| formula | space group | system | functional | remark | result | measured |
|---|---|---|---|---|---|---|
| Ti | Im-3m | - | DFT-PBEsol | doubtful: the cell is unstable against strain in DFT | elastic stiffness constant C11 99.89 GPa; elastic stiffness constant C12 119.5 GPa; elastic stiffness constant C44 40.06 GPa | - |
| Mn4LuBaO7 | Cc, no. 9 | - | DFT-r2SCAN | - | net spin moment 0.1 μB per atom | - |
| ScYTi2O6 | P3m1, no. 156 | - | DFT-PBE | - | unit-cell parameter a 3.417 angstrom; lattice constant c 11.28 angstrom; ρ 4.739 g/cm3; avg. NN distance rNN 2.110 angstrom; shortest Ti–X distance (X in the first shell) 2.001 angstrom; maximum first-shell Ti–neighbour separation r_max 2.084 angstrom | - |
| Pt2Sn2S7Se | P3m1, no. 156 | -1.5% isotropic strain within the (0001) plane | HSE06@PBE | doubtful: the step to a band edge, which was taken from another method's bands, may not hold here | theoretical energy gap 1.3 eV | - |
| C36 Co2Ti | P63/mmc, no. 194 | uniaxial strain ∥ [0001]: +1% | SevenNet-l3i5 (machine-learned potential) | - | volume 12 Å^3/atom | unstrained Co2Ti (Fd-3m): volume 12.55 Å³/atom (diffraction) |
| Ir3RuO8 | R-3, no. 148 | - | DFT-PBE | - | Voigt–Reuss–Hill shear modulus 147.9 GPa; isotropic Young's modulus in the Voigt–Reuss–Hill (VRH) scheme 380.5 GPa; elastic stiffness constant C11 500.5 GPa; elastic stiffness constant C12 201.2 GPa; elastic stiffness constant C13 186.8 GPa; elastic stiffness constant C33 517.0 GPa | - |
| AlGaLa2O6 | R-3, no. 148 | - | MACE-MPA-0 (machine-learned potential) | - | bulk modulus 180 GPa | - |
| ZrPCl | P3m1, no. 156 | - | DFT-PBE | - | average electron effective mass 1.13 m_0 | - |